Hf2Ge in I4/mcm by LDA -> volume 18.3 Å³ per atom
body-centered cubic elemental barium by PBEsol -> volume 58.1 Å³ per atom [experiment: volume = 63.44 Å³/atom (300 K, diffraction)]